Stillinger-Weber (force field) predicts that Zn₂STe [R3m, no. 160] has a mean atomic volume of 24 Å3/atom. HSE06 gives 6H-ZnS [P63mc] (+2% biaxial strain in the (10-10) plane) a mean atomic volume of 20 Å3/atom. As measured, unstrained ZnS (16-layer polytype, P63mc) has a volume of 19.78 Å³/atom (diffraction).